[r²SCAN] SrCaRh2Si2 (P4mm): volume per atom = 22 Å^3/atom
[r2SCAN+rVV10] C6H8Cu2I2N2 (P-1): volume per atom = 12 Å^3/atom [measured: volume 13.30 Å³/atom (298 K, diffraction)]
[r²SCAN] La3Rh2PtSn3 (P-62m): volume per atom = 23 Å^3/atom
[r2SCAN+rVV10] FeSbO2At (P2_1/m): volume per atom = 22 Å^3/atom
[r²SCAN] Ta4Co4Si7 (I4/mmm): volume per atom = 13 Å^3/atom
[r2SCAN+rVV10] Nd3Bi7 (Immm): volume per atom = 32 Å^3/atom
[r²SCAN] CaV2As2 (I4/mmm): volume per atom = 19 Å^3/atom
[r2SCAN+rVV10] SrCaMnTe3 (Cmcm): volume per atom = 32 Å^3/atom